DFT results

YTlGeI6 [P312]; mBEEF; average volume per atom: 45.1 Å³ per atom
BaAs3 [C2/m], +1.6% biaxial strain in the (001) plane; HSE06; average volume per atom: 28.4 Å³ per atom
Ba2Rh2Si3Ge3 [C2], -2.25% strain applied along the [001] axis; HSE06; average volume per atom: 19.8 Å³ per atom
ordered SrI0.5Br1.5 [P-4m2]; MACE-MPA-0 (machine-learned potential); average volume per atom: 36.8 Å³ per atom
AgSnGaF6 [P312], at p = 20 GPa; PBEsol; average volume per atom: 11.8 Å³ per atom
Al5P2As2Sb [Imm2], at 2 GPa; GFN1-xTB (tight binding); average volume per atom: 21.6 Å³ per atom
strontium fluorotitanate (SrTiF6) [R-3m], (0001) plane strained biaxially by -2.25%; PBEsol; average volume per atom: 12.5 Å³ per atom
NbTaW2Mo4 [P4/mmm]; PBEsol; average volume per atom: 15.9 Å³ per atom
YZnSn2 [P4/nmm], (001) plane strained biaxially by +1%; rev-vdW-DF2; average volume per atom: 23.3 Å³ per atom
PdRh2Zn [I-4m2]; HSE06; average volume per atom: 13.8 Å³ per atom
InCuSe2 [R-3m]; HSE06; average volume per atom: 26.6 Å³ per atom; vs lab value: InCuSe2 (I-42d): volume 24.24 Å³/atom (diffraction)
ZrTi3Zn2N2 [Pm]; PBEsol; average volume per atom: 13.4 Å³ per atom
CuCl3 [C2/m], -2.4% strain applied along the [001] axis; rVV10; average volume per atom: 21.6 Å³ per atom
ScTaN2 [R3m]; r²SCAN; average volume per atom: 11.0 Å³ per atom
Ti2Au2InGa3 [Fmmm]; PET-MAD-S 1.6 (machine-learned potential); average volume per atom: 16.8 Å³ per atom
ScInSe2 [Amm2]; r²SCAN; average volume per atom: 23.0 Å³ per atom
Ti4AsN2S [P-6m2]; SCAN; average volume per atom: 12.4 Å³ per atom
MoPtNi2 [I-4m2]; SevenNet-0 (machine-learned potential) (remark: doubtful: it relaxed to a cell whose proportions differ from the given one's by over 8%); average volume per atom: 13.1 Å³ per atom
RbTaSCl4 [C2], -2% biaxial strain in the (010) plane; PET-OMAD-S (machine-learned potential); average volume per atom: 26.3 Å³ per atom
Ba3GaO5 [I4/mcm]; HSE06; average volume per atom: 17.1 Å³ per atom
Ga5AlPAs5 [P3m1]; PBEsol; average volume per atom: 22.2 Å³ per atom
LaPtGa3 [I4mm]; HSE06; average volume per atom: 20.1 Å³ per atom
MgRuO4F [C2/m]; HISS; average volume per atom: 15.3 Å³ per atom
Zr3Pt3GeSi2 [Imm2]; PBEsol; average volume per atom: 18.8 Å³ per atom
GaAl3P3Sb [Cm], at p = 2 GPa; GFN1-xTB (tight binding); average volume per atom: 21.8 Å³ per atom
Cs2H2S [I4/mmm]; HSE06; average volume per atom: 27.6 Å³ per atom
θ-aluminum(III) oxide, -1% strain applied along the [010] axis; r²SCAN+rVV10; average volume per atom: 9.3 Å³ per atom; vs lab value: unstrained Al2O3 (C2/m): volume 9.37 Å³/atom (diffraction)
PtPdAgSb [F-43m]; PBEsol; average volume per atom: 16.8 Å³ per atom
YSc2S3 [P-3m1]; HSE06; average volume per atom: 18.5 Å³ per atom
L12 Pt3Ag; r²SCAN+SOC; average volume per atom: 15.6 Å³ per atom; vs lab value: volume 14.83 Å³/atom (diffraction)
zinc blende ZnS [F-43m]; AFQMC; average volume per atom: 19.6 Å³ per atom; vs lab value: volume 19.78 Å³/atom (diffraction)
CsCuC2 [P4/mmm]; PBEsol; average volume per atom: 27.5 Å³ per atom